Crystal	Symmetry	Case	Theory	Remark	Result	expt.
BN2Sc	R3m	-	TM	-	formation energy -0.7 eV per atom	-
CaRhSn3	I4mm	-	DFT-LDA	-	volume 24 Å³ per atom	-
KNi2Se2	I4/mmm	at 12 GPa	r²SCAN	-	resistivity from phonons at 300 K (in the basal plane) 82.51 μΩ cm; resistivity from phonons at 300 K (along c) 165.1 μΩ cm; electron-phonon coupling constant λ 1.057; electrons' mean free path at 300 K 1.577 nm	KNi2Se2 (I4/mmm) at ambient pressure: resistivity = 350 μΩ cm (polycrystal, 295 K)
BaSb2Te4	R-3m	-	r2SCAN+rVV10	-	formation energy -0.6 eV per atom	-
Hf2TeSe5	Pm	-	r2SCAN+D3(BJ)	-	density 7.376 g/cm³; mean distance to the nearest neighbour 2.590 Å; lattice constant a 5.407 Å; lattice constant b 3.770 Å; lattice constant c 9.787 Å; β of the conventional cell 97.05 °	-
InTe2Y	R3m	on the lattice of InBiTe2	r²SCAN	-	mean distance to the nearest neighbour 3.201 Å; mean distance from the Y site to its 6 nearest neighbours 3.116 Å	-
Cd2O6SbY	R3	+2.25% shear strain between [0001] and [11-20]	r²SCAN	-	lowest optical phonon at the zone centre (negative if imaginary) 89.23 cm⁻¹	-
Co4Ni4AsP3	I4mm	at 10 GPa	WC	-	volume 11 Å³ per atom	-
CdIn2GeSbAs3	Cm	-	GGA-PBEsol	-	transverse speed of sound in a polycrystal 2.106 km/s; elastic Debye temperature 230.6 K	-
Cl6Cu2InTl	R-3	-	GGA-PBEsol	doubtful	hole mass (harmonic mean over directions) 4.094 m_e	-
O5SbTa	P4/n	-	SevenNet-0 (machine-learned potential)	-	shear modulus (Hill average) 43.29 GPa; Young's modulus (Hill average) 103.8 GPa; elastic constant C11 109.0 GPa; elastic constant C12 7.94 GPa; elastic constant C13 39.27 GPa; elastic constant C33 145.9 GPa	-
TaTiSn2C4	P3m1	-	optB86b-vdW	-	calculated band gap 0.0 eV	-
CInZr2	R3m	-	r2SCAN+SOC	-	volume 18 Å³ per atom	-
WCu4	I4/m	-	vdW-DF3-opt1	-	volume 12 Å³ per atom	-
PSc4Se3	Pm-3m	+2% biaxial strain in the (111) plane	HSE	-	energy relative to the unstrained cell 7.199 meV/atom; mean in-plane stress, positive in tension 2.891 GPa	-
Al2GaN3	P6_3mc	+0.5% biaxial strain in the (0001) plane	PBEsol+D3	-	calculated smallest direct gap 3.268 eV	Al2GaN3 (alloy, P63mc): band gap = 4.87 eV (film, optical transmittance and reflectance)
Ag2Na2Se4Ti	C222	-	GGA-PBEsol	doubtful	mean electronic relative permittivity 6.657; long-wavelength refractive index (mean over directions) 2.580	-
CNaP	Cc	-	DFT-LDA	-	formation energy 0.8 eV per atom	-
Ba2NbO6Rh	Fm-3m	-	GGA-PBEsol	-	formation energy -2.6 eV per atom	-
MnAu2	I4/mmm	on the lattice of TiAu2	HISS	-	density of states within about 0.2 eV of the Fermi level 0.295 states/eV per atom; spin polarisation near the Fermi level -22.23 %; largest spin moment on one atom 4.527 μB	unstrained MnAu2 (I4/mmm): ordered moment = 3.6 μB (powder, for Mn, 0 K, neutron diffraction)
BaCaNi	P2_1/m	+2% uniaxial strain along [100]	r²SCAN	-	longest distance from Ni to its first shell of neighbours 2.413 Å; mean transverse strain -0.576 %	-
Co2GaTi3	P4/mmm	-	MACE-MPA-0 (machine-learned potential)	-	shear modulus (Hill average) 47.74 GPa; Young's modulus (Hill average) 129.1 GPa; elastic constant C11 205.2 GPa; elastic constant C12 93.86 GPa; elastic constant C13 125.5 GPa; elastic constant C33 212.4 GPa	-
BeSSeTeZn2	C2	-	WC	-	hole mass (harmonic mean over directions) 0.289 m_e	-
HfMg2N4Zr	P2/m	+3.6% biaxial strain in the (010) plane, other dimensions held	PET-OMat-S (machine-learned potential)	-	energy relative to the unstrained cell 38.16 meV/atom; mean in-plane stress, positive in tension 13.73 GPa	-